Ni5PtCoFe (P4/mmm), Zn_{Pt} defect, 1 in 4 | r²SCAN | substitution energy -0.01 eV
β-gallium monotelluride, Ge_{Te} defect, 1 in 16 | r2SCAN+D3(BJ) | substitution energy 1.90 eV
Ga2AlN3 (P31m), Si substituting for Ga (site 1 of 2), 1 in 12 | vdW-DF2 | computed widest gap near the Fermi level 2.879 eV | computed gap between filled and empty levels 0.000 eV [observed: Ga2AlN3 (alloy, P63mc): band gap 4.09 eV (film, photoluminescence peak)]
PtCs2F4Cl2 (I4/mmm), K_{Cs} defect, 1 in 8 | r²SCAN | computed widest gap near the Fermi level 2.270 eV | computed gap between filled and empty levels 2.270 eV
Al3Pt2 (P-3m1), Na_{Al} defect (6-fold site), 1 in 18 | HISS | density of states within about 0.4 eV of the Fermi level 0.167 states/eV per atom
SnGe2(110) (Imma), 4.0 Å film, hydrogen-capped | r²SCAN | electron affinity 2.64 eV
ZrMn2Ge2(100) (I4/mmm), 3.8 Å film | PBEsol+DMFT | largest lasting moment of a d shell in the paramagnet 3.670 μB | largest instantaneous moment of a d shell 3.789 μB
Cd3Mg3S2Se4 (P3m1), Br_{S} defect (next to 4 Mg), 1 in 8 | WC (remark: doubtful: it includes the strain energy of another functional's geometry) | substitution energy 1.38 eV
Al3RhTa2 (P6_3/mmc), Nb_{Ta} defect, 1 in 12 | GGA-PBEsol | density of states within about 0.4 eV of the Fermi level 0.594 states/eV per atom
In5ScCN5 (P1), far pair | PBEsol0 (remark: doubtful: it includes the strain energy of another functional's geometry) | interaction energy of the pair (negative for attraction) -0.358 eV
AlIr2TiY (I-4m2) | r²SCAN | density of states within about 0.4 eV of the Fermi level 0.689 states/eV per atom
Ga2Al2IrCo3 (Pmmm) | optB86b-vdW (remark: doubtful: it includes the strain energy of another functional's geometry) | energy of formation -0.49 eV per atom
Zn4Au5Ge (P4/mmm) | r²SCAN | lattice constant a 3.222 Å | lattice constant c 15.57 Å
Mo3WSe4Te4 (Pmm2) | r2SCAN+rVV10 | lattice constant a 3.427 Å | lattice constant b 13.78 Å | lattice constant c 5.913 Å
TmH3 (P63/mmc) | GGA-PBEsol | volume 8.8 Å³ per atom
gallium(III) antimonide-I, Li_{i}⁰ defect, 32-atom cell, Sb-rich | r²SCAN | defect formation energy 0.08 eV